Calculations on B2 Np1 Si1 (#166) with PBEsol+SOC yield a near-Fermi-level density of states (DOS, window half-width ≈ 0.4 eV) of 1.306 states/eV per atom, a largest local magnetic moment (spin contribution) of 2.852 Bohr magnetons and a maximum magnitude of the site-projected orbital moment of 2.814 Bohr magnetons. Calculations on Sn1 Te3 Zn2 (#164) with r2SCAN yield a cell volume per atom of 26 Å³/atom. With r2SCAN, we obtain for Si4 Ta1 Ti2 W4 Zr1 (#38) (on the lattice of Hf2ZrTaW4Si4) a near-Fermi-level density of states (DOS, window half-width ≈ 0.4 eV) of 0.689 states/eV per atom, a shear modulus (VRH average) of 106.0 GPa, a Young's modulus (Voigt–Reuss–Hill average) of 267.3 GPa, a VRH Poisson's ratio of 0.261, a polycrystalline longitudinal sound velocity of 5.561 km/s and an isotropic aggregate VS of 3.164 km/s. Calculations on Mo2 V2 W1 (#166) with r2SCAN yield a formation energy from the elements of -0.1 eV atom⁻¹. Calculations on Au6 Hf3 Ti1 Zr2 (#35) with PET-MAD-S 1.6 (machine-learned potential) yield a formation energy from the elements of -0.5 eV atom⁻¹. Calculations on Al6 Co5 Pd1 (#65) with r2SCAN yield a ρ_calc of 6.558 g/cc, a mean nearest-neighbor separation of 2.447 Å, an a-axis lattice constant of 4.057 Å, a b of 12.18 Å, a lattice parameter c of 5.771 Å and an avg. NN distance at the Pd site (14 neighbors) of 2.686 Å. With MACE-MPA-0 (machine-learned potential), we obtain for Hf1 N8 O4 Zr7 (#44) a formation energy from the elements of -2.1 eV atom⁻¹. Calculations on Co2Pd2Ni3 (Cm) (+3% shear strain between [010] and [100]) with PBEsol+DMFT (remark: doubtful: differences from other cells or methods may come from unequal k-meshes, smearings or other settings) yield a QP mass enhancement of 4.246. Calculations on Gd2 Mo2 O7 (#12) with r2SCAN yield a largest local magnetic moment (spin contribution) of 6.725 Bohr magnetons. As measured, Gd2 Mo2 O7 (pyrochlore, Fd-3m) has an ordered moment of 5.7 μB (for Gd, saturation value, neutron diffraction). With r2SCAN+rVV10, we obtain for MoPtSe2Te2 (P-3m1) a formation energy from the elements of -0.3 eV atom⁻¹. Calculations on Ba2NiO4 (Fd-3m) with SevenNet-l3i5 (machine-learned potential) yield a polycrystalline longitudinal sound velocity of 4.652 km/s, an isotropic aggregate VS of 2.259 km/s and a θD^el of 288.9 K. With optB88-vdW, we obtain for Sr6Pt2Au (P-31m) (remark: doubtful: the k-mesh, or the interpolation on it, may be too coarse) a near-Fermi-level density of states (DOS, window half-width ≈ 0.2 eV) of 0.490 states/eV per atom. Calculations on Hf2Co3Fe (R-3m) with PBEsol yield a computed band gap of 0.0 eV. With PBEsol, we obtain for Co1 Cu1 V6 (#200) a computed band gap of 0.0 eV. Calculations on tetragonal SrC2 (I4/mmm) with PBEsol yield a formation energy from the elements of 0.1 eV atom⁻¹. In the lab, it shows a formation enthalpy of -18 kcal/mol (298 K). Calculations on Hf3FeRh2 (P4/mmm) with MS2 yield a near-Fermi-level density of states (DOS, window half-width ≈ 0.2 eV) of 0.706 states/eV per atom, a spin polarisation in the vicinity of the Fermi level of 23.82 % and a largest local magnetic moment (spin contribution) of 1.245 Bohr magnetons. Calculations on Al3 Ni1 Ru2 (#123) (+1.6% uniaxial strain along [001]) with AM05 yield a near-Fermi-level density of states (DOS, window half-width ≈ 0.2 eV) of 0.558 states/eV per atom, a strain energy Es of 2.290 meV/atom and a tension-positive uniaxial stress of 3.903 GPa. Calculations on Ag1 Fe2 Ga1 Te4 (#1) with PET-OMat-S (machine-learned potential) (remark: not the ground state) yield an isotropic aggregate VS of 1.494 km/s and a θD^el of 161.1 K. Calculations on HfRh5 (Cmmm) with r2SCAN+SOC yield a near-Fermi-level density of states (DOS, window half-width ≈ 0.2 eV) of 1.083 states/eV per atom. Calculations on Cl6 Pb1 Ra1 (#148) (on the lattice of RaSnCl6) with HSE06+BSE yield a binding energy of the first direct exciton of 1.159 eV and an E_opt (first bright exciton) of 1.989 eV. Calculations on C1 La1 Si2 W2 (#123) with vdW-DF2 yield a cell volume per atom of 17 Å³/atom. With PBEsol, we obtain for Ga3 Hf2 Si1 (#70) a cell volume per atom of 17 Å³/atom. With TPSS, we obtain for Pt2 Yb1 (#227) (remark: doubtful: it includes the strain energy of another functional's geometry) a formation energy from the elements of -1.1 eV atom⁻¹. Calculations on Ir1 Mg1 Sc2 (#123) (+1% biaxial strain in the (110) plane) with r2SCAN yield an a-axis lattice constant of 3.139 Å, a lattice parameter c of 8.389 Å, a ρ_calc of 6.158 g/cc, a mean nearest-neighbor separation of 2.855 Å, a smallest first-neighbour distance of iridium of 2.760 Å and a maximum first-shell bond length around iridium of 2.796 Å. With r2SCAN, we obtain for Al3 Ga3 N4 P2 (#156) (-1.5% uniaxial strain along [11-20]) an average Poisson strain of 0.360 %. Calculations on zincblende mercuric telluride (-1% biaxial strain in the (110) plane) with LAK yield a cell volume per atom of 38 Å³/atom. When unstrained HgTe (F-43m) is measured, the volume is 33.70 Å³/atom (diffraction). Calculations on Co1 Ni3 Se4 (#215) (-1% biaxial strain in the (110) plane) with LDA yield a cell volume per atom of 17 Å³/atom. With PET-MAD-S 1.6 (machine-learned potential), we obtain for As2 Bi1 Cd4 K4 Sb1 (#107) (remark: without LO-TO splitting) a top zone-centre optical mode of 159 cm^-1. With HSE06+D3, we obtain for Se3S (P1) a cell volume per atom of 31 Å³/atom. With HSE06, we obtain for B2 RhIn (+1% biaxial strain in the (110) plane) a computed band gap of 0.0 eV. Calculations on Au2 Bi1 In1 (#2) with SOGGA (remark: doubtful: it includes the strain energy of another functional's geometry) yield an energy difference ΔE with respect to the Pmmn ordered configuration of -1.071 meV/atom. Calculations on Al2 Nd1 Ni1 (#63) (-1% uniaxial strain along [001]) with PBEsol yield a tension-positive uniaxial stress of -0.793 GPa.